Simulation summary

InTl<sub>3</sub>Se<sub>4</sub> (No. 121), temperature: 300
functional: r2SCAN+rVV10
κ<sub>L</sub>,c(300 K) from DFT (r2SCAN) + phonon BTE: 0.96 W/m-K

NaGeB<sub>3</sub> (No. 58), temperature: 300
functional: DFT (r2SCAN)
κ<sub>L</sub>,c(300 K) from DFT (r2SCAN) + phonon BTE: 3.03 W/m-K

As<sub>2</sub>Te<sub>3</sub> (No. 14), temperature: 300
functional: r2SCAN+rVV10
κ<sub>L</sub>,c(300 K) from DFT (r2SCAN) + phonon BTE: 1.20 W/m-K
observed: As2Te3 (C2/m): thermal conductivity = 2.5 W/(m K) (298 K)

TlCu3S2 (P-3m1), temperature: 300
functional: DFT (r2SCAN)
κ<sub>L</sub>,c(300 K) from DFT (r2SCAN) + phonon BTE: 0.44 W/m-K

In<sub>2</sub>CdCs<sub>4</sub>Si<sub>20</sub> (No. 131), temperature: 300
functional: DFT (r2SCAN)
κ<sub>L</sub>,c(300 K) from DFT (r2SCAN) + phonon BTE: 5.32 W/m-K

AgB3O5 (Pna21), temperature: 300
functional: DFT (r2SCAN)
κ<sub>L</sub>,c(300 K) from DFT (r2SCAN) + phonon BTE: 1.41 W/m-K

ScSbO<sub>4</sub> (No. 65), temperature: 300
functional: DFT (r2SCAN)
κ<sub>L</sub>,c(300 K) from DFT (r2SCAN) + phonon BTE: 52.64 W/m-K

Sn<sub>3</sub>ZrO<sub>8</sub> (No. 71), temperature: 300
functional: DFT (r2SCAN)
κ<sub>L</sub>,c(300 K) from DFT (r2SCAN) + phonon BTE: 33.67 W/m-K

2H-MoS2 (P63/mmc), temperature: 300
functional: r2SCAN+rVV10
κ<sub>L</sub>,c(300 K) from DFT (r2SCAN) + phonon BTE: 4.39 W/m-K
observed: thermal conductivity = 4.75 W/(m K) (along c, 295 K, time-domain thermoreflectance)

Cs<sub>2</sub>Si<sub>2</sub>Te<sub>2</sub>Se<sub>3</sub> (No. 198), temperature: 300
functional: r2SCAN+rVV10
κ<sub>L</sub>,c(300 K) from DFT (r2SCAN) + phonon BTE: 0.19 W/m-K

TiFe<sub>2</sub>Si (No. 225), temperature: 300
functional: DFT (r2SCAN)
κ<sub>L</sub>,c(300 K) from DFT (r2SCAN) + phonon BTE: 78.60 W/m-K

La2Si2As2P3H (P21), temperature: 300
functional: DFT (r2SCAN)
κ<sub>L</sub>,c(300 K) from DFT (r2SCAN) + phonon BTE: 2.33 W/m-K